{"formula": "β-magnesium arsenide", "sg": "P-3m1, trigonal", "xc": "r2SCAN+rVV10", "mean atomic volume [Å3/atom]": 21.0, "expt.": "Mg3As2 (Pn-3m): volume = 22.70 Å³/atom (diffraction)"}
{"formula": "cobalt oxyfluoride", "sg": "Pmn2₁, orthorhombic", "xc": "DFT-r2SCAN", "mean atomic volume [Å3/atom]": 10.3}
{"formula": "lanthanum chromite", "sg": "Imma, orthorhombic", "xc": "r2SCAN+U", "mean atomic volume [Å3/atom]": 11.8, "expt.": "LaCrO3 (Pnma): volume = 11.77 Å³/atom (diffraction)"}
{"formula": "Sn₃MoO₆", "sg": "P6₃22, hexagonal", "xc": "r2SCAN+rVV10", "mean atomic volume [Å3/atom]": 16.4}
{"formula": "ZnScNb₂N₅", "sg": "P-1, triclinic", "xc": "DFT-r2SCAN", "mean atomic volume [Å3/atom]": 11.8}
{"formula": "Cs₂AgCu₂BeF₁₀", "sg": "Cm, monoclinic", "xc": "r2SCAN+U", "mean atomic volume [Å3/atom]": 15.9}
{"formula": "InSnSiN₃", "sg": "Pmn2₁, orthorhombic", "xc": "r2SCAN+rVV10", "mean atomic volume [Å3/atom]": 14.3}
{"formula": "Cu₃MnRh₄O₉", "sg": "P-6m2, hexagonal", "xc": "r2SCAN+U", "mean atomic volume [Å3/atom]": 11.5}
{"formula": "dolomite-type SrMg(CO₃)₂", "xc": "DFT-r2SCAN", "mean atomic volume [Å3/atom]": 11.5}
{"formula": "BaV3NS4", "sg": "Pmmn", "xc": "DFT-r2SCAN", "mean atomic volume [Å3/atom]": 18.8}
{"formula": "TiGe2N4", "sg": "R-3m", "xc": "DFT-r2SCAN", "mean atomic volume [Å3/atom]": 11.5}
{"formula": "SiSeF₈", "sg": "P-1, triclinic", "xc": "r2SCAN+rVV10", "mean atomic volume [Å3/atom]": 13.4}
{"formula": "NbV₃O₁₀", "sg": "P-4m2, tetragonal", "xc": "r2SCAN+rVV10", "mean atomic volume [Å3/atom]": 12.8}
{"formula": "Ba₃IrO₅", "sg": "P4/mbm, tetragonal", "xc": "DFT-r2SCAN", "mean atomic volume [Å3/atom]": 16.8}
{"formula": "Sr₄CuO₅", "sg": "I-4, tetragonal", "xc": "DFT-r2SCAN", "mean atomic volume [Å3/atom]": 15.7}
{"formula": "BeAl2GeN4", "sg": "Pc", "xc": "DFT-HSE06", "mean atomic volume [Å3/atom]": 9.8}
{"formula": "CsCuTe₃Se", "sg": "P2₁2₁2₁, orthorhombic", "xc": "r2SCAN+rVV10", "mean atomic volume [Å3/atom]": 33.2}
{"formula": "La₂CuAlO₆", "sg": "R-3, rhombohedral", "xc": "r2SCAN+U", "mean atomic volume [Å3/atom]": 11.3}
{"formula": "WRuSi", "sg": "Pnma, orthorhombic", "xc": "DFT-r2SCAN", "mean atomic volume [Å3/atom]": 13.9}
{"formula": "In₂AlN₂", "sg": "P1, triclinic", "xc": "DFT-r2SCAN", "mean atomic volume [Å3/atom]": 15.5}
{"formula": "LaHfO", "sg": "Pbcm, orthorhombic", "xc": "DFT-r2SCAN", "mean atomic volume [Å3/atom]": 19.5}
{"formula": "CoAl₂", "sg": "I4/mmm, tetragonal", "xc": "DFT-r2SCAN", "mean atomic volume [Å3/atom]": 14.8}
{"formula": "BaWCu₂", "sg": "Pmma, orthorhombic", "xc": "DFT-r2SCAN", "mean atomic volume [Å3/atom]": 22.9}
{"formula": "Sr₂MoO₅", "sg": "P2₁/c, monoclinic", "xc": "DFT-r2SCAN", "mean atomic volume [Å3/atom]": 17.0}
{"formula": "Mo₅NiP₂", "sg": "P-4, tetragonal", "xc": "r2SCAN+rVV10", "mean atomic volume [Å3/atom]": 13.8}
{"formula": "Ga₂B₃", "sg": "C2/m, monoclinic", "xc": "DFT-r2SCAN", "mean atomic volume [Å3/atom]": 11.8}
{"formula": "CuInO", "sg": "P-3, trigonal", "xc": "DFT-r2SCAN", "mean atomic volume [Å3/atom]": 13.6}
{"formula": "DyCrGeO₅", "sg": "C2/c, monoclinic", "xc": "DFT-r2SCAN", "mean atomic volume [Å3/atom]": 11.6}
{"formula": "ordered Rb₀.₈₇₅Li₀.₁₂₅Ge₀.₇₅Si₀.₂₅", "sg": "Pa-3, cubic", "xc": "DFT-r2SCAN", "mean atomic volume [Å3/atom]": 34.7}
{"formula": "CdOI₂", "sg": "I4/mmm, tetragonal", "xc": "r2SCAN+rVV10", "mean atomic volume [Å3/atom]": 25.7}
{"formula": "Cs₂MgAu₄", "sg": "Pnma, orthorhombic", "xc": "DFT-r2SCAN", "mean atomic volume [Å3/atom]": 32.6}
{"formula": "IrTeO6", "sg": "R-3", "xc": "DFT-r2SCAN", "mean atomic volume [Å3/atom]": 11.3}